Simulation summary

crystal & symmetry & method & average volume per atom [Å^3/atom] & experimental value \\
\hline
Sr3ZnNb2O9 (strontium zinc niobate) & P-3m1, no. 164 & r²SCAN & 12.9 & - \\
aluminum selenide (Al3Se) & R-3m, no. 166 & r2SCAN+rVV10 & 19.0 & - \\
Li6Nb2O7 & P-1 & r²SCAN & 9.8 & - \\
NaC2H3N4·2H2O & P-1, no. 2 & r2SCAN+rVV10 & 8.9 & - \\
half-Heusler TiPtGe & - & r2SCAN+rVV10 & 17.4 & - \\
ZrSiPo & P4/nmm, no. 129 & r2SCAN+rVV10 & 24.0 & - \\
Ti4Al3 & P6/mmm & r2SCAN+rVV10 & 16.1 & - \\
sulvanite-type copper niobium sulfide & - & r2SCAN+rVV10 & 20.1 & volume 20.80 Å³/atom (294 K, diffraction) \\
NaRhPb2 & Cmcm & revTPSS & 23.4 & - \\
K3Ca2SbO6 & C2/m & r²SCAN & 15.1 & - \\
Sr5Ca3Si4 & Pm & r2SCAN+rVV10 & 30.7 & - \\
potassium gadolinium sulfide (KGdS2) & R-3m, no. 166 & r²SCAN & 26.5 & volume 26.20 Å³/atom (303 K, diffraction) \\